DFT results

β-WB in Cmcm (ε_[010] = -1.6%, uniaxial) was studied in PET-OMat-S (machine-learned potential), where its atomic volume equals 10.4 Å³ per atom. As measured, unstrained WB (I41/amd) has a volume of 10.27 Å³/atom (diffraction).
Within SevenNet-l3i5 (machine-learned potential), Pd2Ag3 in R-3m is found to have a formation enthalpy of -0.03 eV atom⁻¹.
Sc2GaAlN4 in I-4 was studied in DFT-PBEsol, where its Debye temperature (elastic) equals 538.0 K.
Within DFT-PBEsol, CdVF6 in Fm-3m (FM state) is found to have a net magnetic moment μ of 0.12 μB per atom.
Within DFT-PBEsol, SrS in Pm-3m (at 3 GPa) is found to have an average electron effective mass of 0.31 mₑ.
FeCo2PtN in P4/mmm (biaxial ε_∥ = +2%, (001) plane) was studied in SevenNet-0 (machine-learned potential), where its atomic volume equals 11.0 Å³ per atom.
PbSn4HgSe6 in P2/m (+3% biaxial strain in the (010) plane) was studied in DFT-HSE06, where its DOS within ~0.4 eV of E_F equals 0.112 states/eV per atom.
Within TASK, LiHfRhGe in F-43m is found to have a calculated E_gap of 1.96 eV.